Task: estimate the PBEsol result for a neutral In vacancy in L12 Mg3In in Pm-3m (32-atom cell).
Answer: mean outward displacement of first-shell atoms from the defect site -0.009 Å and greatest distance moved by any host atom 0.015 Å

Measurements on AgP2BiSe6 (R-3) find a band gap of 1.6 eV (an indirect gap, at 20 K, by optical transmission, on a thin flake).
Q: What does revPBE+D3(BJ) give for Te substituting for Se (1-fold site) in AgP2BiSe6 in R-3 (1 in 24)?
A: The calculated largest eigenvalue gap in the neighborhood of the Fermi level is 1.194 eV and the calculated highest occupied to lowest unoccupied eigenvalue gap is 1.194 eV.

Experimentally, BN (cubic, F-43m) has an electron affinity of -0.3 eV.
Task: estimate the rSCAN result for a sheet of r-BN (5 monolayers) (remark: doubtful).
Answer: electron affinity 1.2 eV

Task: estimate the PBE result for Ag4AlIn3Te8 in C2.
Answer: formation energy per atom -0.3 eV/atom

Task: estimate the LDA result for a sheet of ordered GaTe0.5S0.5 (remark: doubtful).
Answer: valence band maximum below the vacuum level 5.8 eV

Task: estimate the PBE result for bismuth gallium oxide (BiGaO3) in R32.
Answer: stiffness matrix element C13 99.37 GPa, stiffness matrix element C33 177.1 GPa and stiffness matrix element C44 36.15 GPa

Task: estimate the PET-OMat-S (machine-learned potential) result for a neutral Sb-on-Hf antisite in Hf2GaSb3 in P-4m2 (24-atom cell, from the pure elements).
Answer: formation enthalpy 3.0 eV

Task: estimate the PBEsol+D3 result for a gallium atom occupying a zinc lattice site (next to 1 Se and 3 Te) in ordered Cd0.5Zn0.5Se0.5Te0.5 in P1 (on 1 of 6 sublattice sites) (remark: doubtful: it includes the strain energy of another functional's geometry).
Answer: substitution energy 0.5 eV

Q: What does PBE give for Zr3Si3N8 in R3?
A: The calculated band gap is 2.5 eV.

Task: estimate the PBEsol result for the beta-FeB(001) surface in Pnma (thickness t = 7.9 Å).
Answer: nearest-neighbor distance averaged over all atoms 1.910 Å, vertical distance between the film's topmost and bottommost nuclei 6.941 Å and shortest interatomic distance 1.678 Å

Q: What does r2SCAN+rVV10 give for a sheet of vanadium hafnium sulfide (VHfS4) in P2/m (2 monolayers)?
A: The density of states within about 0.2 eV of the Fermi energy is 0.295 states/eV per atom, the near-EF spin polarization is 92.02 % and the highest spin moment of any atom is 1.130 μ_B.

Q: What does HSEsol give for ordered HgSe0.2Te0.8 in Cm?
A: The calculated band gap is 0.0 eV.

Task: estimate the PBEsol result for the Be-Cu compound Be3Cu in C2/m (remark: doubtful: it includes the strain energy of another functional's geometry).
Answer: formation energy per atom -0.1 eV/atom

In experiments on bulk CdCl2 (R-3m), the band gap is 6.4 eV (single crystal, near-normal-incidence reflectance).
Q: What does PBE+D3(BJ) give for a sheet of cadmium chloride (CdCl2) in P-4m2 (2 monolayers) (remark: doubtful: the cell may not be fully relaxed)?
A: The calculated band gap is 3.3 eV.

Q: What does HSE06@PBE give for the Ga6P5As(100) surface in C2 (thickness t = 11.8 Å)?
A: The valence band maximum below the vacuum level is 5.7 eV.

Task: estimate the PBE+D3(BJ) result for the (010) surface of orthorhombic MgSiN2 in Pna21 (6.5 Å film).
Answer: valence band maximum below the vacuum level 5.5 eV

Experimentally, ZnTe (P63mc) has a volume of 27.59 Å³/atom (diffraction).
Task: estimate the bond-order (force field) result for wurtzite ZnTe.
Answer: cell volume per atom 27 Å^3/atom

Q: What does r2SCAN give for the (100) facet of tungsten hafnium oxide (WHfO4) in Pmn2_1 (thickness t = 6.1 Å)?
A: The calculated minimum direct band gap is 0.353 eV.

Task: estimate the PBEsol result for the (11-20) surface of delafossite AgAlO2 in R-3m (7.2 Å film).
Answer: electron affinity 3.7 eV

In experiments on the (111) surface of Ta (Im-3m), the work function is 4 eV (single crystal, (111) face, linear temperature fit extrapolated to 0 K, thermionic emission).
Q: What does LDA give for the bcc Ta(111) surface (thickness t = 13.3 Å)?
A: The work function φ is 4.1 eV.

Q: What does PBEsol give for an indium atom occupying a chromium lattice site in chromium rhenium oxide (CrReO4) in P-43m (on 1 of 8 sublattice sites)?
A: The cell spin magnetic moment is 32.98 μ_B and the highest spin moment of any atom is 3.126 μ_B.

Q: What does PBE give for the (001) facet of lithium chromium oxide (Li2CrO3) in C2/c (thickness t = 9.3 Å)?
A: The specific surface energy is 1.2 J m⁻².

As measured, Fe3Sn (D0_19, P63/mmc) has an ordered moment of 2.27 μB (for Fe, 77 K).
Q: What does PBEsol give for Fe3Sn in Fm-3m?
A: The stiffness matrix element C12 is 163.3 GPa, the stiffness matrix element C44 is 112.7 GPa, the highest spin moment of any atom is 2.587 μ_B and the polycrystalline Poisson's ratio ν (Hill average) is 0.367.

Task: estimate the LDA result for Mg2Zn2S3Te in Amm2.
Answer: harmonic average of the effective mass of holes over crystal directions 0.368 m0 and mixing energy relative to Zn4S3Te and Mg4S3Te in the Amm2 structure 18.19 meV atom⁻¹